Task: estimate the HSE06 result for HfPdCdAl in F-43m.
Answer: density of states within about 0.2 eV of the Fermi energy 0.303 states/eV per atom, Fermi velocity averaged over the Fermi surface 7.888 10⁵ m/s, VRH shear modulus G 22.61 GPa, Young's modulus (Voigt–Reuss–Hill average) 64.11 GPa, second-order elastic constant C11 138.9 GPa and second-order elastic constant C12 124.9 GPa

Task: estimate the SCAN+rVV10 result for AgCo₂Mg₆ in P3̄m1, No. 164.
Answer: magnetization M 0.36 μ_B/atom

Task: estimate the LDA result for TlAs₂ in P6/mmm, No. 191.
Answer: density of states within about 0.2 eV of the Fermi energy 0.435 states/eV per atom, Fermi velocity averaged over the Fermi surface 10.34 10⁵ m/s, second-order elastic constant C11 57.86 GPa, second-order elastic constant C12 87.86 GPa, second-order elastic constant C13 58.36 GPa and second-order elastic constant C33 88.19 GPa

Q: What does MACE-MPA-0 (machine-learned potential) give for Al₅Ir₄ in P1̄, No. 2?
A: The mean atomic volume is 14.2 Å³ per atom.

Q: What does GGA-PBEsol give for MgCd2Zn2O5 in C222?
A: The R(589 nm) is 13.80 %, the refractive index at 589 nm is 2.056, the k (589 nm) is 0.449, the refractive index at 193 nm is 1.999 and the k (193 nm) is 0.627.

Task: estimate the r²SCAN result for Ni₃Pt₂CoSi₆ in P4mm, No. 99 (under uniaxial strain of +0.5% in the [110] direction).
Answer: lattice constant a 3.254 Å, lattice parameter c 14.21 Å, ρ 8.758 g/cm³, mean nearest-neighbour distance 2.319 Å, shortest Co–X distance (X in the first shell) 2.220 Å and maximum first-shell bond length around cobalt 2.447 Å

Task: estimate the MACE-MPA-0 (machine-learned potential) result for ordered Mg₀.₃₇₅Hg₀.₆₂₅S in R3m, No. 160.
Answer: heat of formation -0.61 eV per atom

Task: estimate the LDA result for V₂Nb₅ in R3̄m, No. 166.
Answer: density of states within about 0.2 eV of the Fermi energy 1.464 states/eV per atom

Task: estimate the rev-vdW-DF2 result for SO₃ in P2₁/c, No. 14 (applied [001]–[010] shear of +2.25%).
Answer: electron band mass 0.82 m_0

Task: estimate the HSE06 result for rock-salt YAs in Fm-3m.
Answer: mean atomic volume 24.6 Å³ per atom
In experiments on it, the volume is 24.21 Å³/atom (diffraction).

Task: estimate the HSE06+D3(BJ) result for C₂₂H₁₄N₂ in P2₁/c, No. 14 (under 2 GPa pressure).
Answer: calculated bandgap 2.71 eV

Task: estimate the rev-vdW-DF2 result for SnWTa₂S₈ in Cm, No. 8 (remark: doubtful: this method may have relaxed the cell to another structure than the given one).
Answer: density of states within about 0.4 eV of the Fermi energy 0.363 states/eV per atom

Task: estimate the r²SCAN result for TiWSi₂ in Pmn2₁, No. 31 (-3.6% (010) biaxial strain, out-of-plane dimension fixed).
Answer: mean nearest-neighbour distance 2.422 Å, shortest W–X distance (X in the first shell) 2.424 Å and maximum first-shell bond length around tungsten 2.530 Å

Q: What does Stillinger-Weber (force field) give for ZnS in P3m1 (-2.4% biaxial strain in the (11-20) plane, other dimensions held)?
A: The E(ε) − E(0) is 16.02 meV per atom and the mean in-plane stress σ∥ (positive = tensile) is -6.426 GPa.

Task: estimate the HSE06 result for NbCaO₃ in Pm3̄m, No. 221 (keeping the CaVO₃ lattice).
Answer: calculated bandgap 0.00 eV

Q: What does GGA-PBEsol give for Cd4HgSeTe4 in I4mm (on the lattice of Pb4HgSeTe4) (remark: doubtful: a control may not isolate what it is meant to, or may not be quite as described)?
A: The density of states within about 0.2 eV of the Fermi energy is 0.617 states/eV per atom.

Q: What does PET-OMAD-S (machine-learned potential) give for MoLi₂O₄ in Fd3̄m, No. 227?
A: The mean atomic volume is 10.6 Å³ per atom.
Experimentally, MoLi2O4 (R-3) has a volume of 13.49 Å³/atom (150 K, diffraction).

Q: What does GGA-PBEsol give for InKAs in C2/m, No. 12?
A: The softest optical mode frequency at q = 0 (negative if unstable) is 71.63 cm^-1.

Q: What does r²SCAN give for Ni2Cu4Al in R3m?
A: The density of states within about 0.2 eV of the Fermi energy is 0.610 states/eV per atom and the max. atomic spin moment ms is 0.525 Bohr magnetons.

Task: estimate the GGA-PBEsol result for InAl7N2P6 in Pmm2.
Answer: mean atomic volume 18.0 Å³ per atom

Q: What does GGA-PBEsol give for BiLaMg₂O₆ in R3, No. 146 (R3-ordered, unlike-pair fraction 62%)?
A: The heat of formation is -2.27 eV per atom.

Q: What does GGA-PBEsol give for Ag₂SrSiTe₄ in I222, No. 23 (remark: without LO-TO splitting)?
A: The ω_max(Γ) is 346 cm^-1.

Q: What does r²SCAN give for rutile VO2 in P42/mnm (-0.75% uniaxial strain along [110])?
A: The mean transverse strain ε_trans is 0.107 %.

Task: estimate the rev-vdW-DF2 result for W₂Ni₂S₃Se₅ in P3m1, No. 156 (keeping the Sn₂W₂S₃Se₅ lattice).
Answer: density of states within about 0.4 eV of the Fermi energy 0.531 states/eV per atom

Q: What does HSE06 give for AlZnAg₂Te₄ in Ama2, No. 40?
A: The density of states within about 0.4 eV of the Fermi energy is 0.295 states/eV per atom.

Task: estimate the vdW-DF-cx result for AlGa₃N₂As₂ in Pm, No. 6 ((001)-plane biaxial strain: +2%).
Answer: density of states within about 0.2 eV of the Fermi energy 0.027 states/eV per atom

Q: What does HSE06 give for HgCd₄Te₂Se₃ in Cm, No. 8 (+3% (100) biaxial strain, out-of-plane dimension fixed)?
A: The calculated minimum direct band gap is 0.417 eV.

Q: What does GGA-PBEsol give for GaHg₂NaS₄ in I4̄2m, No. 121 (keeping the AgHg₂GaS₄ lattice)?
A: The mean nearest-neighbour distance is 2.381 Å and the mean Na-site bond distance (CN = 4) is 2.605 Å.

Q: What does LDA give for Zn₂Ca₂S₃Se in P3m1, No. 156?
A: The heat of formation is -1.29 eV per atom.

Task: estimate the GGA-PBEsol result for Cd3Be2Se4Te in Imm2.
Answer: mean atomic volume 23.8 Å³ per atom

Task: estimate the r²SCAN result for Rb2CaSe2O8 in R-3m (remark: doubtful).
Answer: hole effective mass (harmonic mean over directions) 4.918 m_0

Task: estimate the rVV10 result for RhTeBr in R3m, No. 160.
Answer: heat of formation -0.54 eV per atom